Within MACE-MPA-0 (machine-learned potential), CrN (I4/mmm) ((001) in-plane biaxial strain of -1.2%) is found to have a volume of 8 Å^3/atom. Measurements on unstrained CrN (Fm-3m) find a volume of 8.92 Å³/atom (diffraction).

Within MS2, AlB2N2P (P3m1) is found to have a theoretical E$_{g}$^dir of 1.775 eV.

GeSi (Imm2) was studied in optB88-vdW, where its volume equals 22 Å^3/atom.

HfO$_{4}$Zr (Pc) was studied in DFT (PBE) (remark: doubtful), where its directional harmonic mean hole mass ⟨1/m$_{h}$*⟩⁻¹ equals 2.619 mₑ.